DFT results

- CsScI4 (I-4): r²SCAN+rVV10 calculated electronic band gap 3.2 eV
- CdCN2 (R-3m): r²SCAN+rVV10 calculated electronic band gap 2.8 eV
- BaCuSbSe3 (P21/m): HSE06 calculated electronic band gap 1.2 eV
- Cs6OTe2 (Fm-3m): HSE06 calculated electronic band gap 2.6 eV
- KP8 (P2/c): HSE06 calculated electronic band gap 2.2 eV
- CsClF2 (P4/mmm): r²SCAN calculated electronic band gap 3.5 eV
- MgAu2O4 (C2/c): r²SCAN calculated electronic band gap 1.8 eV
- hexagonal barium titanium trisulfide (P63/mmc): HSE06 calculated electronic band gap 0.2 eV [lab value: band gap = 0.27 eV (lowest infrared absorption edge)]